Simulation summary

crystal; symmetry; case; lab value; theory; remark; result
TlSiS3; P-31m; -; -; HSE06+D3; -; lowest zone-center optical phonon frequency (negative if imaginary) 26.38 cm⁻¹
KHg2InSe4; I222; -; -; PBEsol; -; conduction-band effective mass 0.26 m_0
BeCdSn2P4; I-4; -; -; r2SCAN; without LO-TO splitting; ω_max(Γ) 518 cm⁻¹
antifluorite Mg2Ge; Fm-3m; -; -; PBEsol; -; lowest zone-center optical phonon frequency (negative if imaginary) 215.8 cm⁻¹
HfSnO4; P-42_1m; -; -; r2SCAN; -; "density 8.090 g/cm3; mean nearest-neighbour (NN) spacing 2.068 Å; lattice parameter a 4.799 Å; unit cell dimension c 6.438 Å; mean distance between the tin site and the 6 closest atoms 2.071 Å"
Cs2K2ZnBiP; R3m; -; -; r2SCAN; -; conduction-band effective mass 0.26 m_0
NbTe; P-6m2; -; -; optB88-vdW; -; volume 22.5 A^3/atom
BeOsSn; I4mm; -; -; r2SCAN; -; "density 12.19 g/cm3; mean nearest-neighbour (NN) spacing 2.483 Å; lattice parameter a 3.142 Å; unit cell dimension c 8.774 Å; mean distance between the tin site and the 10 closest atoms 2.783 Å"
PbAgBi; P6_3mc; -; -; r2SCAN; -; volume 28.4 A^3/atom
Au2Al; C2/m; -; -; HSE06; "doubtful: it relaxed to a cell whose proportions differ from the given one's by over 8%; without LO-TO splitting"; ω_max(Γ) 287 cm⁻¹
Ge4S5O3; P1; -; -; PBEsol; -; "polycrystalline shear modulus in the Voigt-Reuss-Hill approximation 16.86 GPa; Young's modulus (Voigt–Reuss–Hill average) 39.41 GPa; Γ-point frequency of the computational cell's topmost phonon branch 791.2 cm⁻¹; ΔE_mix vs. P41212 GeO2 and P41212 GeS2 51.30 meV/atom; Hill-averaged Poisson ratio 0.169; longitudinal sound velocity vl (polycrystalline) 3.538 km/s"
Sc2NS; P6_3/mmc; -; -; r2SCAN-L; doubtful: it includes the strain energy of another functional's geometry; ΔHf -2.06 eV atom⁻¹
Tl2ZrF6; P-3m1; P = 2.5 GPa; -; PBEsol; -; volume 16.0 A^3/atom
TiW5Al2C4; P3m1; -; -; PBEsol; without LO-TO splitting; ω_max(Γ) 692 cm⁻¹
Al2Ga2N3As; P3m1; -; -; SevenNet-0 (machine-learned potential); doubtful: it relaxed to a cell whose proportions differ from the given one's by over 8%; ΔHf -0.49 eV atom⁻¹
Pt3Cu; P4/mmm; at the lattice parameters of Au3Cu; -; TPSS; -; "mean density of states in a window of roughly ±0.2 eV centred on EF 1.679 states/eV per atom; ⟨vF⟩ 2.701 10⁵ m/s"
LaMnRuP2; I-4m2; -; -; HISS; -; mean density of states in a window of roughly ±0.4 eV centred on EF 0.325 states/eV per atom
Sc2AlN3; P-3m1; -1.5% biaxial strain parallel to (0001), zero out-of-plane strain; -; PBEsol; -; "energy relative to the unstrained structure 8.688 meV/atom; average in-plane stress (σxx + σyy)/2 (tensile > 0) -9.264 GPa"
In2SnS; I-42d; -; -; revTPSS; doubtful: it includes the strain energy of another functional's geometry; ΔHf -0.13 eV atom⁻¹
In4Sb3Bi; P-43m; +4.5% biaxial strain in the (001) plane, other dimensions held; -; PBEsol; -; "energy relative to the unstrained structure 35.61 meV/atom; average in-plane stress (σxx + σyy)/2 (tensile > 0) 3.258 GPa"
LiNbO3-type ZnPbO3; -; -; a = 5.416, c = 14.332 Å (powder, synchrotron X-ray diffraction); r2SCAN; -; "lattice parameter a 5.429 Å; unit cell dimension c 14.35 Å; density 8.716 g/cm3; mean nearest-neighbour (NN) spacing 2.045 Å; mean nearest-neighbour (NN) distance of zinc for a coordination number of 6 2.143 Å"
MnCo5; P-62m; -; -; r2SCAN; doubtful; volume 11.3 A^3/atom
Li5PS; P4/mmm; -; -; PET-OMat-S (machine-learned potential); without LO-TO splitting; ω_max(Γ) 477 cm⁻¹
Cu5NiSn2; I4/mmm; -; -; vdW-DF2; -; ΔHf 0.14 eV atom⁻¹
Mg3ZnSe4; R-3m; -; -; WC; -; calculated lowest direct band-gap energy E_dir 1.224 eV
Na3CuAgAuC6; Cm; -; -; HSE06; -; ΔHf 0.30 eV atom⁻¹
Ge3Si2C; P3m1; -; -; GFN1-xTB (tight binding); -; lowest zone-center optical phonon frequency (negative if imaginary) 55.95 cm⁻¹
Ta2IrPtCu2Al2; P-4m2; -; -; r2SCAN+SOC; doubtful: it includes the strain energy of another functional's geometry; ΔHf -0.49 eV atom⁻¹
cesium hexafluoroaurate(V) (CsAuF6); R-3m; +1% equibiaxial strain in (0001); -; PBEsol+D3(BJ); -; "energy relative to the unstrained structure 0.004 meV/atom; average in-plane stress (σxx + σyy)/2 (tensile > 0) 0.420 GPa"
AgAsCO; P2_1/m; -; -; r2SCAN+D3(BJ); without LO-TO splitting; ω_max(Γ) 1955 cm⁻¹
TaTiGe; Fmmm; -; -; vdW-DF-C09; -; mean density of states in a window of roughly ±0.2 eV centred on EF 0.628 states/eV per atom
Ag2Ga3Al3; R32; -; -; r2SCAN; -; mean density of states in a window of roughly ±0.2 eV centred on EF 0.307 states/eV per atom